Calculations on ScCuSe2 in C2/m with HSE12s yield a calculated E_g of 1.8 eV.
With HISS, we obtain for the (001) surface plane of Ca3InN3 in Cmcm, No. 63 (12.5 Å thick) a calculated E_g of 1.5 eV.
Calculations on the (10-10) surface of Y3Pd2Zn in P-3m1 (4.3 Å film) with HISS yield a calculated E_g of 0.0 eV.
With HSE06, we obtain for GaAl4N5 in I-4, No. 82 a calculated E_g of 4.6 eV.
With HSE06, we obtain for Mg4Sc6HfZr in I4/mmm, No. 139 a calculated E_g of 0.0 eV.
With HSE06, we obtain for La3Mn2Sb3O14 in R-3m, No. 166 a calculated E_g of 2.3 eV.
Calculations on the (110) surface plane of Ti3Ru2Pt in P4/mmm, No. 123 (8.8 Å thick) with HSE06 yield a calculated E_g of 0.0 eV.
With PBEsol, we obtain for the (100) surface of Pb2SSe in Fmmm (10.6 Å film) a calculated E_g of 0.0 eV. Measurements on bulk PbS0.5Se0.5 (alloy, Fm-3m) find a band gap of 0.33 eV (300 K).
With HISS, we obtain for Ga4AlSb5 in I-4m2, No. 119 a calculated E_g of 1.2 eV. Experimentally, Al0.2Ga0.8Sb (alloy, F-43m) has a band gap of 0.94 eV (300 K, cast ingot, p-type 8.6e17 to 2.8e18 cm-3, optical).
With rVV10, we obtain for HfZr2S3Se3 in R3, No. 146 a calculated E_g of 0.6 eV.
With PBEsol, we obtain for the (010) surface plane of BaSr2Ga2Si2 in Immm, No. 71 (12.1 Å thick) a calculated E_g of 0.0 eV.
Calculations on the (100) surface of FrRb4H5 in Immm (6.4 Å film) with HSE06 yield a calculated E_g of 2.6 eV.